Calculated properties

intermetallic CaHfCo₅Ni₅ [Cmm2], uniaxially strained by -2.4% along [010]
functional: DFT-LDA
near-Fermi-level density of states (DOS, window half-width ≈ 0.4 eV): 1.352 states/eV per atom
electron spin polarization in an energy window around E_F: -42.01 %
maximum atom-resolved spin moment: 1.319 Bohr magnetons
strain-induced change in total energy: 5.109 meV per atom
uniaxial tensile stress (negative in compression): -5.353 GPa

intermetallic CoCu₂ [I4/mmm]
functional: MACE-MPA-0 (machine-learned potential)
second-order elastic constant C44: 94.02 GPa
Poisson's ratio ν_H in the Hill approximation: 0.323
longitudinal sound velocity v_l (polycrystalline): 5.051 km/s
transverse elastic wave velocity in the polycrystal: 2.581 km/s
elastic Debye temperature θ_D: 380.1 K

potassium hafnium molybdenum sulfide K₂HfMoS₆ [P4/mmm], P = 6 GPa
functional: DFT-LDA
remark: doubtful
near-Fermi-level density of states (DOS, window half-width ≈ 0.2 eV): 0.430 states/eV per atom

L12 YAl₃
functional: DFT (r2SCAN)
E_form: -0.45 eV/atom
experiment: YAl3 (P63/mmc): formation enthalpy -186 kJ/mol, or -0.481 eV per atom (give or take 0.019, at 298 K, by high-temperature Calvet calorimetry)

rock-salt SnSe [Fm3̄m]
functional: DFT (PBEsol)
Hill shear modulus: 30.07 GPa
Young's modulus (Voigt–Reuss–Hill average): 76.43 GPa
second-order elastic constant C11: 145.4 GPa
second-order elastic constant C12: 10.70 GPa
second-order elastic constant C44: 16.32 GPa
Poisson's ratio ν_H in the Hill approximation: 0.271
experiment: SnSe (Pnma): Young's modulus 26.4 GPa (ultrasonic pulse echo); SnSe (α, Pnma): shear modulus 16 GPa, Poisson's ratio 0.22

MgZnSe2 [R3m]
functional: GW (G₀W₀@PBEsol)
calculated minimum direct band gap: 2.975 eV

lithium niobium oxide Li₄NbO₄ [I4/m], P = 8 GPa
functional: PET-OMAD-S (machine-learned potential)
average volume per atom: 9.7 A^3/atom

tungsten titanium vanadium oxide WTi₂VO₈ [Pmmm]
functional: DFT (PBE)
average volume per atom: 10.8 A^3/atom

ordered In₀.₄Al₀.₆As₀.₈Sb₀.₂ [R3m], uniaxially strained by +0.8% along [112̄0]
functional: DFT (PBEsol)
average volume per atom: 26.3 A^3/atom

titanium nitride TiN, uniaxially strained by +2% along [001]
functional: PW91
wavenumber of the lowest-lying optical phonon at the Brillouin zone centre (negative if imaginary): 446.6 cm^-1

Al4SbAs2P [P-42m]
functional: DFT (PBE)
calculated band-gap energy: 0.63 eV

CoSb₆Te₂ [P6̄2m]
functional: PET-OMat-S (machine-learned potential)
wavenumber of the lowest-lying optical phonon at the Brillouin zone centre (negative if imaginary): -76.82 cm^-1